{"compound": "HfZr2N3", "space_group": "P-3m1", "system": "+0.75% uniaxial strain along [0001]", "method": "CHGNet 0.3.0 (machine-learned potential)", "cell volume per atom [Å3/atom]": 12.1}
{"compound": "HfSe2", "space_group": "P-3m1", "system": "at 2 GPa", "method": "rev-vdW-DF2", "cell volume per atom [Å3/atom]": 23.8}
{"compound": "tetragonal SrHfO3", "method": "GGA-PBE", "cell volume per atom [Å3/atom]": 14.0}
{"compound": "Hf2ZrSiO8", "space_group": "C222", "method": "GGA-PBEsol", "cell volume per atom [Å3/atom]": 12.5}
{"compound": "MnP-type FeAs", "space_group": "Pnma", "system": "-1.5% biaxial strain in the (001) plane", "expt.": "unstrained FeAs (Pnma): volume = 13.81 Å³/atom (diffraction)", "method": "PET-OMat-S (machine-learned potential)", "cell volume per atom [Å3/atom]": 13.1}
{"compound": "omega-Ta", "space_group": "P6/mmm", "expt.": "Ta (P-421m): volume = 18.41 Å³/atom (diffraction)", "method": "EAM (force field)", "cell volume per atom [Å3/atom]": 17.4}
{"compound": "tetragonal SrTiO3", "expt.": "volume = 11.84 Å³/atom (diffraction)", "method": "GGA-PBE", "cell volume per atom [Å3/atom]": 12.2}
{"compound": "Ba2LaTaO6", "space_group": "R-3", "system": "-2.25% [0001] uniaxial strain", "method": "PET-OMAD-S (machine-learned potential)", "cell volume per atom [Å3/atom]": 16.0}
{"compound": "LuScSi2O7", "space_group": "C2", "system": "-2.25% [100] uniaxial strain", "method": "GGA-PBE", "cell volume per atom [Å3/atom]": 12.1}
{"compound": "Al2B2N3As", "space_group": "R3m", "method": "PBE+D4", "cell volume per atom [Å3/atom]": 10.2}
{"compound": "Ta2O5", "space_group": "Cmmm", "system": "-1.2% equibiaxial strain in (001)", "expt.": "unstrained Ta2O5 (Pmmm): volume = 12.73 Å³/atom (diffraction)", "method": "PET-MAD-S 1.6 (machine-learned potential)", "cell volume per atom [Å3/atom]": 13.5}
{"compound": "ordered InP0.5Sb0.5", "space_group": "P-4m2", "method": "GGA-PBE", "cell volume per atom [Å3/atom]": 31.2}
{"compound": "VMo2N3", "space_group": "P-6m2", "method": "MACE-MPA-0 (machine-learned potential)", "cell volume per atom [Å3/atom]": 9.6}
{"compound": "alpha-quartz GeO2", "expt.": "volume = 13.53 Å³/atom (diffraction)", "method": "MACE-MPA-0 (machine-learned potential)", "cell volume per atom [Å3/atom]": 14.4}
{"compound": "Gd2Ru3Fe3Si4", "space_group": "P2/m", "method": "PET-OMat-S (machine-learned potential)", "cell volume per atom [Å3/atom]": 15.3}
{"compound": "RbNiCl3", "space_group": "P6_3/mmc", "expt.": "volume = 24.74 Å³/atom (diffraction)", "method": "SevenNet-l3i5 (machine-learned potential)", "cell volume per atom [Å3/atom]": 25.8}
{"compound": "VWO5", "space_group": "Pmn2_1", "method": "MACE-MPA-0 (machine-learned potential)", "cell volume per atom [Å3/atom]": 13.5}
{"compound": "TiMoS2Se2", "space_group": "P-6m2", "method": "PBE+D3(BJ)", "cell volume per atom [Å3/atom]": 18.8}
{"compound": "CdSbAlS4", "space_group": "I-4", "method": "PET-OMAD-S (machine-learned potential)", "cell volume per atom [Å3/atom]": 24.6}
{"compound": "Mo6GaAs", "space_group": "Pm-3", "system": "+2% equibiaxial strain in (001)", "method": "PET-MAD-S 1.6 (machine-learned potential)", "cell volume per atom [Å3/atom]": 15.6}
{"compound": "Al6PAs5", "space_group": "P3m1", "method": "GGA-PBEsol", "cell volume per atom [Å3/atom]": 22.5}
{"compound": "L12 VPt3", "expt.": "volume = 14.59 Å³/atom (diffraction)", "method": "LDA", "cell volume per atom [Å3/atom]": 14.2}
{"compound": "BaPbS2", "space_group": "R-3m", "system": "-2% [11-20] uniaxial strain", "method": "PET-OMAD-S (machine-learned potential)", "cell volume per atom [Å3/atom]": 28.7}
{"compound": "CSi7", "space_group": "Pm", "method": "r²SCAN", "cell volume per atom [Å3/atom]": 17.3}